Computed values

We ran r²SCAN on VTiHf₂O₈ (Pmmn) and found that its largest single-site spin moment (m_max) is 0.976 μ_B and its energy per atom referenced to the Imm2 atomic arrangement is -1.339 meV/atom.
We ran GGA-PBEsol on MgO (P3m1) and found that its average volume per atom is 11.9 Å3/atom. In experiments on MgO (Fm-3m), the volume is 9.34 Å³/atom (300 K, diffraction).
We ran MS0 on Zn₂AgSc (Fm-3m) and found that its average DOS within approximately ±0.2 eV of the Fermi level is 0.337 states/eV per atom and its mean Fermi velocity ⟨v_F⟩ is 6.576 10⁵ m/s.
When a 2D form of InC₁₂ is calculated with WC, the average DOS within approximately ±0.2 eV of the Fermi level is 0.141 states/eV per atom.
We ran BEEF-vdW on Hf6VSb2 (P-62m) (at 1.5 GPa) and found that its average volume per atom is 21.0 Å3/atom.
We ran HSE06+D3(BJ) on ordered CrS₁.₅Se₀.₅ (P3m1) (+1% biaxial strain in the (0001) plane) and found that its calculated minimum vertical band gap is 0.742 eV.
We ran SevenNet-0 (machine-learned potential) on Sn₃U (P4/mmm) and found that its average volume per atom is 24.9 Å3/atom. In the lab, Sn3U (Pm-3m) shows a volume of 24.49 Å³/atom (diffraction).
When LuAg5 (C2/m) is calculated with HSE, the minimum optical phonon frequency ω_min at the Γ point (imaginary modes negative) is 63.40 cm⁻¹.
We ran r²SCAN on La5SbBi4 (I4/m) (-1% uniaxial strain along [001]) and found that its lattice constant a is 10.51 Å, its cell parameter along the c axis is 6.571 Å, its mass density is 7.564 g/cm3, its average nearest-neighbor distance ⟨d_NN⟩ is 3.286 Å, its shortest La nearest-neighbour distance is 3.286 Å and its maximum first-shell La–neighbour separation r_max is 3.343 Å.
When AuAgBa₂Te₂F₂ (P-4m2) is calculated with r²SCAN, the enthalpy of formation is -2.15 eV/atom.
We ran PET-OMat-S (machine-learned potential) on Hf6TiMnPd4 (I4mm) (+3% shear strain between [110] and [001]) (remark: not the ground state) and found that its strain energy is 3.087 meV/atom and its shear stress component is 1.806 GPa.
We ran GGA-PBEsol on Cs2NaTiCl6 (Fm-3m) (at 3 GPa) and found that its magnetization M is 0.10 μ_B/atom.
We ran r2SCAN-L on Hg2Mg2S3Te (P4mm) (remark: doubtful: it includes the strain energy of another functional's geometry) and found that its enthalpy of formation is -0.70 eV/atom.
We ran rev-vdW-DF2 on Mo₃NbSe₇Te (P3m1) (-2% biaxial strain in the (0001) plane) and found that its average volume per atom is 20.7 Å3/atom.
We ran r2SCAN-L on A15 SnV₃ (-1.5% biaxial strain in the (111) plane) (remark: doubtful: the average over energy may be far from the value at the Fermi level itself, and can even change the other way) and found that its average DOS within approximately ±0.2 eV of the Fermi level is 1.439 states/eV per atom.
We ran GGA-PBEsol on MnCa₂SbO₆ (C2/m) (+1.2% shear strain between [001] and [010]) (remark: not the ground state) and found that its largest single-site spin moment (m_max) is 3.261 μ_B, its strain energy is 0.429 meV/atom and its shear stress component is 0.977 GPa.
When InCuBe₂Te₄ (I-42m) is calculated with DFT-LDA, the enthalpy of formation is -0.27 eV/atom.
When IrCe₄SeS₂ (P2/m) (on the lattice of La4IrSeS2) is calculated with GGA-PBEsol, the average DOS within approximately ±0.2 eV of the Fermi level is 3.949 states/eV per atom, the spin polarization near E_F is 69.16 % and the largest single-site spin moment (m_max) is 0.793 μ_B.
We ran PET-MAD-S 1.6 (machine-learned potential) on ZnNa₂Br₄ (Cmmm) (+1% biaxial strain in the (001) plane) and found that its average volume per atom is 28.5 Å3/atom. Experimentally, unstrained ZnNa2Br4 (Pnma) has a volume of 29.81 Å³/atom (diffraction).
We ran vdW-DF3-opt1 on Ta3WTi2C6 (P-3m1) (+1% uniaxial strain along [11-20]) and found that its average volume per atom is 10.6 Å3/atom.
When MoTaN₂ (Pmm2) (Pmm2 order with 33% unlike pairs) is calculated with HSE (remark: doubtful: it includes the strain energy of another functional's geometry), the ΔE relative to the Pmm2 ordered structure (17% unlike pairs) is 0.633 meV/atom.
We ran AM05 on VLaSe₄ (I4₁/a) and found that its enthalpy of formation is -1.01 eV/atom.
We ran DD-r2SCANH on gamma-Y₂Si₂O₇ and found that its calculated band gap is 8.28 eV.
We ran rev-vdW-DF2 on InAsS (C2/m) and found that its average volume per atom is 26.4 Å3/atom.